First-principles data

Within r2SCAN meta-GGA, the (001) face of Ba3Cu2O6 [I4/mmm] (remark: on (001), next to O) is found to have a r2SCAN dissociative adsorption energy of H2 (adjacent fragments) of -4.06 eV.

Within DFT (PBEsol), HfTiC [C2/m] is found to have a volume of 15 Å^3/atom.

Within HSE06 hybrid DFT, Nd5Ga3 [I4/mcm] (remark: 4f levels left out) is found to have a calculated band gap of 0.0 eV.

Within r2SCAN+D4, a neutral Te monovacancy (V_Te) in Bi2SbTe3 [P-3m1] (Te-rich regime) is found to have a defect formation enthalpy ΔHf of 1.8 eV.

V3O7 [C2/c] was studied in r2SCAN+U (remark: the magnetic order is undecided), where its maximum local magnetic moment equals 0.71 μB, its saturation magnetization equals 0.10 T and its energy of the lowest non-ferromagnetic order relative to the ferromagnetic state equals 0.0 meV per magnetic atom.

Within r2SCAN meta-GGA, MgPd5Hg2 [I4/mmm] is found to have a ρ_calc of 12.19 g cm⁻³, an energy relative to competing phases of 10 meV/atom, a cohesive energy of 3.24 eV atom⁻¹ and a DOS at the Fermi level of 0.32 per eV per atom.

L12 Fe3Ga was studied in r2SCAN meta-GGA, where its E_f equals -0.1 eV atom⁻¹.

Within r2SCAN meta-GGA, the (10-11) face of SmAuCd [P-62m] is found to have a surface energy per unit area of 1.1 J/m2.

The (100) surface of MnFe14Al [Cmmm] was studied in r2SCAN meta-GGA, where its surface energy per unit area equals 2.2 J/m2.

Within r2SCAN meta-GGA, Ba2B10O17 [P-1] is found to have a volume of 11 Å^3/atom. Experimentally, it has a volume of 10.64 Å³/atom (296 K, diffraction).

The (010) surface of Ag2HgGeTeS3 [Cm] was studied in the study of adsorption in HSE06+D4 (starting from r2SCAN+rVV10's structures), where its HSE06-D4 adsorption energy of CO equals -0.45 eV.

Within r2SCAN meta-GGA, Ruddlesden–Popper Sr3Ti2O7 [I4/mmm] is found to have a B0 of 154 GPa.

Mg8Cd15SnSe16S8 [P1] was studied in HSEsol, where its calculated band gap equals 1.3 eV.

In2AlN3 [Cmc21] was studied in r2SCAN+rVV10, where its E_f equals -0.7 eV atom⁻¹.

Y2ZrO5 [P21/c] was studied in PBE0, where its E_f equals -3.7 eV atom⁻¹.

Within r2SCAN meta-GGA, Sc11Ga20MoO48 [F222] is found to have a B0 of 183 GPa.

The (100) face of Mg3MnO4 [I4/mmm] was studied in r2SCAN+U, where its ionization energy equals 3.6 eV.

NdGaSb2 [I-42d] was studied in r2SCAN meta-GGA, where its shear modulus equals 36 GPa and its Young's modulus of elasticity equals 91 GPa.

MgBeSn2P4 [I-4] was studied in the study of doping limits (r2SCAN, against HSE06's band edges), where its depth of the n-type pinning level below the bottom of the conduction band equals 0.222 eV and its p-type dopability limit above the valence band edge equals 0.59 eV.

Within r2SCAN+rVV10, cubic Lu2O3 is found to have a calculated band gap of 4.0 eV. In experiments on Lu2O3 (Ia-3), the band gap is 5.8 eV (cubic).

Within an optimally tuned hybrid (PBE-based), Zn2SnGeN4 [Pmn21] is found to have a tuned amount of Fock exchange in the short range of 20.6 % and a ⟨r²⟩ − ⟨r⟩² of the Wannier function used for tuning of 1.53 Å².

Within HSE06 hybrid DFT, CsDyS2 [P63/mmc] (remark: 4f levels left out) is found to have a calculated band gap of 3.1 eV.

Y2AlSe [Cmcm] was studied in r2SCAN meta-GGA, where its B0 equals 74 GPa.

Sr16HfGe15O48 [Fm-3m] was studied in r2SCANh, where its ρ_calc equals 6.45 g cm⁻³ and its energy relative to competing phases equals 74 meV/atom.